DFT results

| compound | symmetry | case | functional | remark | result | experiment |
|---|---|---|---|---|---|---|
| beta-CuCNS | P6_3mc | Rh replacing Cu, with 5.56% rhodium | HSE06 | doubtful | calculated maximum gap around the Fermi energy 1.971 eV | undoped CuCNS (P63mc): band gap 3.6 eV |
| AgAlTe2 | I-42d | - | N12 | - | calculated maximum gap around the Fermi energy 1.135 eV; calculated gap between the highest occupied and lowest unoccupied levels 1.135 eV | band gap 2.3 eV |
| Cs2BaSn2Te4 | C2/m | - | HSE06 | - | calculated maximum gap around the Fermi energy 1.091 eV; calculated gap between the highest occupied and lowest unoccupied levels 1.091 eV | - |
| rhombohedral PbMgS2 | R-3m | Al replacing Pb, 1 of 16 replaced | PBEsol | - | calculated maximum gap around the Fermi energy 0.853 eV; calculated gap between the highest occupied and lowest unoccupied levels 0.000 eV | - |
| orthorhombic HgBa2S3 | Pnma | - | MS-B86bl | - | calculated maximum gap around the Fermi energy 1.714 eV; calculated gap between the highest occupied and lowest unoccupied levels 1.714 eV | - |
| cubic lithium bromide | F-43m | S replacing Br, 1 of 27 replaced | r2SCAN+rVV10 | - | calculated maximum gap around the Fermi energy 4.865 eV; calculated gap between the highest occupied and lowest unoccupied levels 0.000 eV | undoped LiBr (rock salt, Fm-3m): band gap 7.6 eV (mostly low-temperature values) |
| Ga3Al3As4Sb2 | P3m1 | Pb substituting for Al (site 3 of 3), 1 in 12 | HSE06 | - | calculated maximum gap around the Fermi energy 0.360 eV; calculated gap between the highest occupied and lowest unoccupied levels 0.000 eV | - |
| monoclinic Al2Ga2P3Sb | C2 | - | LDA | - | calculated maximum gap around the Fermi energy 1.007 eV; calculated gap between the highest occupied and lowest unoccupied levels 1.007 eV | - |
| monoclinic ZnCd2Mg2Te5 | Cm | Sb replacing Te (site 1 of 5), 1 of 15 replaced | HSE06 | doubtful: the k-mesh, or the interpolation on it, may be too coarse | calculated maximum gap around the Fermi energy 1.683 eV; cell spin magnetic moment 0.000 μ_B; highest spin magnetic moment among all atomic sites 0.000 μ_B | - |
| triclinic Cd4Mg3Se2Te5 | P1 | Ga replacing Cd (site 1 of 4), 1 of 8 replaced | rSCAN | - | calculated maximum gap around the Fermi energy 1.335 eV; calculated gap between the highest occupied and lowest unoccupied levels 0.000 eV | - |
| trigonal zinc sulphide | P3m1 | Sn replacing S (site 8 of 8), 1 of 24 replaced | HSE06 | doubtful: the moment doesn't fit the electron count, so bands are partly filled on this k-mesh | calculated maximum gap around the Fermi energy 0.946 eV; calculated gap between the highest occupied and lowest unoccupied levels 0.000 eV; cell spin magnetic moment 1 μ_B; highest spin magnetic moment among all atomic sites 0.306 μ_B | undoped ZnS (β, F-43m): band gap 3.6 eV (0 K) |
| trigonal selenium | P3_121 | - | LDA (VWN) | - | calculated maximum gap around the Fermi energy 0.403 eV; calculated gap between the highest occupied and lowest unoccupied levels 0.403 eV | band gap 1.8 eV (298 K) |